Computed values

DFT-r2SCAN predicts that TiRuAl5 (space group P4/mmm) (biaxial ε∥ = -1%, (001) plane) has an atomic volume of 16 A^3/atom. PET-OMat-S (machine-learned potential) predicts that Sc2IrRuCo4C2 (space group I4/mmm) has an atomic volume of 12 A^3/atom. DFT-PBEsol gives Ti2MnPt2CoAl2 (space group C222) (P-4m2 order) an atomic volume of 13 A^3/atom. DFT-r2SCAN gives Au2Ni3B2 (space group C2/m) an atomic volume of 11 A^3/atom. Measurements on unstrained H4MnO2Cl2 (C2/m) find a volume of 13.22 Å³/atom (diffraction). CHGNet 0.3.0 (machine-learned potential) predicts that H4MnO2Cl2 (space group C2/m) (-3% uniaxial deformation along [001]) (remark: not the ground state; doubtful: it relaxed to a cell whose proportions differ from the given one's by over 8%) has an atomic volume of 15 A^3/atom. DFT-PBEsol gives Co4Al3Si (space group P4/mmm) (pressure: 10 GPa) an atomic volume of 11 A^3/atom. HSE12s gives Ta2W3Mo2 (space group R-3m) (biaxial ε∥ = +1%, (0001) plane) an atomic volume of 16 A^3/atom. rev-vdW-DF2 gives HfSnTe4 (space group P-3m1) an atomic volume of 31 A^3/atom. optB88-vdW predicts that Rb2Sc2Bi2Te (space group I4/mmm) has an atomic volume of 38 A^3/atom. vdW-DF predicts that K3AsP2 (space group C2/c) has an atomic volume of 35 A^3/atom. MACE-MPA-0 (machine-learned potential) predicts that Al7P6Sb (space group Cm) (at 2 GPa) has an atomic volume of 21 A^3/atom. DFT-HSE06 gives K2SI3Br3 (space group Fmm2) an atomic volume of 36 A^3/atom. r2SCAN+D3(BJ) predicts that InGa2Te3 (space group C2/m) has an atomic volume of 32 A^3/atom. DFT-PBEsol gives W5Al2C3 (space group R-3m) (-1.5% biaxial strain in the (11-20) plane) an atomic volume of 12 A^3/atom. PET-MAD-S 1.6 (machine-learned potential) predicts that MgLi2SiS4 (space group C2) has an atomic volume of 20 A^3/atom. TPSS predicts that In4CO4 (space group Cmc21) has an atomic volume of 19 A^3/atom. PBEsol+D3(BJ) gives GaAl4P4As (space group I-4) an atomic volume of 21 A^3/atom. DFT-r2SCAN predicts that In4NAs3 (space group P3m1) (+1% uniaxial deformation along [0001]) has an atomic volume of 25 A^3/atom. rev-vdW-DF2 predicts that TiMo2TaS8 (space group P-6m2) has an atomic volume of 18 A^3/atom. SCAN predicts that Mg3PN3 (space group P63/mmc) (pressure: 3 GPa) has an atomic volume of 13 A^3/atom. In experiments on BaS (Fm-3m) at ambient pressure, the volume is 32.58 Å³/atom (diffraction). PBEsol+D3(BJ) gives CsCl-type barium sulfide (pressure: 6 GPa) an atomic volume of 24 A^3/atom. rev-vdW-DF2 predicts that HfZrI4Cl2 (space group C2) (+1% biaxial strain in the (001) plane) has an atomic volume of 35 A^3/atom. PET-OMat-S (machine-learned potential) gives Cd2Zn5S7 (space group R3m) an atomic volume of 22 A^3/atom. r2SCAN+rVV10 predicts that Ni12AlP3 (space group P4/mmm) (pressure: 6 GPa) has an atomic volume of 10 A^3/atom. PET-OMat-S (machine-learned potential) gives Sn2Hg2SSeTe2 (space group R3m) an atomic volume of 28 A^3/atom. DFT-PBEsol gives InAlB2N4 (space group I-42m) an atomic volume of 9 A^3/atom. DFT-PBEsol gives MnCu4ZnInGa (space group P4/mmm) an atomic volume of 13 A^3/atom. DFT-PBEsol gives ScAlSi2 (space group P-3m1) an atomic volume of 17 A^3/atom. DFT-r2SCAN gives Pb5SnZnSe7 (space group R3m) (pressure: 3 GPa) an atomic volume of 26 A^3/atom. When BaZnO2 (P3121) is measured, the volume is 17.00 Å³/atom (diffraction). MACE-MPA-0 (machine-learned potential) gives barium zincate (space group P3121) an atomic volume of 18 A^3/atom. DFT-r2SCAN gives Sn7Si2C3 (space group P3m1) (pressure: 4 GPa) an atomic volume of 20 A^3/atom. DFT-PBEsol predicts that La2Rh2SiGeN2 (space group Imma) (at 7.5 GPa) has an atomic volume of 16 A^3/atom.